DFT results

hybrid DFT (HSE06) predicts that cubic double perovskite WMgBa2O6 has a theoretical lowest direct bandgap of 4.47 eV, a crystal density of 7.23 g cm⁻³ and an energy relative to competing phases of -44 meV atom⁻¹.
DFT (r2SCAN) gives the (0001) surface of CaAl2Si2 [P-3m1] an E_surf of 0.91 J/m^2.
hybrid DFT (HSE06) gives orthorhombic SiSe [No. 53] a theoretical energy gap of 1.13 eV.
DFT (r2SCAN) gives hexagonal Bi2GaLa (30-31) [No. 191] (remark: on (30−31), with the saddle 0.49 eV below the gas) a kinetic barrier to dissociative adsorption of CO2 gas with the r2SCAN meta-GGA of 0.00 eV.
DFT (r2SCAN) gives a Li interstitial defect in tetragonal In2MgGeN4 [No. 121] an effective volume of one added lithium atom of 9.7 Å3 and a change in total magnetic moment of the cell on adding one Li atom of 0.00 Bohr magnetons.
DFT (r2SCAN) predicts that B1 ThSe has an equilibrium crystal shape (ECS) elongation of 1, a flatness of the minimum-surface-energy crystal shape of 1, an area fraction of the dominant facet family in the Wulff shape of 77 %, a weighted surface energy γ̄ (Wulff shape) of 0.79 J/m^2 and a formation energy of a 5 nm nanoparticle of -1.539 eV atom⁻¹.
DFT (r2SCAN) predicts that Ac4Pt3Te [Amm2] has a K_0 of 64 GPa.
HSE06, as a correction to r2SCAN gives tetragonal Mo3Gd2O12 (201) [No. 113] an E_vac − E_C (HSE06) of 3.72 eV and a HSE06 ionization potential of 8.81 eV.
DFT (r2SCAN) gives hexagonal Ga3Rh2Sr [No. 191] a shear modulus G of 42 GPa and a Young's modulus of elasticity of 111 GPa.
DFT (r2SCAN) predicts that B2 InRh has a magnetization M of 0.00 μB per atom.
hybrid DFT (HSE06) gives mullite-type Mn2PrO5 an atomic volume of 11.7 Å³ per atom. Experiment gives it a volume of 11.60 Å³/atom (diffraction).
DFT (r2SCAN) predicts that orthorhombic NiTaB (131) [No. 63] (non-spin-polarized) has an E_surf of 3.05 J/m^2.
DFT (r2SCAN) predicts that triclinic Ni7Hf3 [No. 2] has a crystal density of 11.87 g cm⁻³, an energy relative to competing phases of 37 meV atom⁻¹, a cohesive energy of 5.65 eV atom⁻¹ and a density of states at the Fermi energy of 0.60 per eV per atom.
DFT (r2SCAN) predicts that tetragonal Zn2MnSr2As2O2 [No. 139] has a K_0 of 73 GPa.
r2SCAN+rVV10 predicts that orthorhombic SnTl2Te3 (011) [No. 62] (remark: perhaps lowered by a distortion) has an E_surf of 0.33 J/m^2.
r2SCAN+rVV10 predicts that a Zn interstitial defect in tetragonal SnPb3Te4 [No. 123] (remark: with the framework broken) has a Zn–host binding energy for a single guest atom of -1.06 eV.
the study of a defect (r2SCAN, against HSE06's band edges, with one trapped carrier's self-interaction removed) gives Sn on Ta's site in SnTa2O6 [C2/c] a defect formation energy at mid-gap under the most favorable growth conditions of 0.39 eV and a defect formation energy E_f (most stable site, E_F at mid-gap, growth conditions favoring the defect) of 0.39 eV.
DFT (r2SCAN) predicts that hexagonal GaNiU [No. 189] has an atomic volume of 17.3 Å³ per atom. Measurements on it find a volume of 17.32 Å³/atom (diffraction).
hybrid DFT (HSE06) gives tetragonal BeHg3S4 [No. 121] a theoretical lowest direct bandgap of 1.41 eV and a theoretical band gap with SOC of 1.41 eV.
DFT (r2SCAN) predicts that monoclinic CuLaTeS [No. 14] has a K_0 of 65 GPa.
r2SCAN+rVV10 gives triclinic ZrK4O4 [No. 2] a ΔH_f of -2.28 eV atom⁻¹.
r2SCAN+rVV10 predicts that antifluorite Na2O (111) has an IP of 3.18 eV.
hybrid DFT (HSE06) predicts that monoclinic W2BaO6 [No. 12] has a HSE06 conduction-band complexity factor of 5, a smallest principal electron effective mass (HSE06) of 1.48 mₑ, an effective mass m* of electrons along the axis of largest mass from the HSE06 hybrid functional of 24.51 mₑ, a minimum vertical separation between the two lowest conduction bands near the CBM (HSE06) of 0.52 eV, an assured Fermi surface complexity factor for electrons from HSE06 of 3.9 and an assured DOS mass m_d* for electrons from HSE06 of 5.41 mₑ.
DFT (PBEsol) predicts that orthorhombic Sc3P2S [No. 71] has a ΔH_f of -1.77 eV atom⁻¹.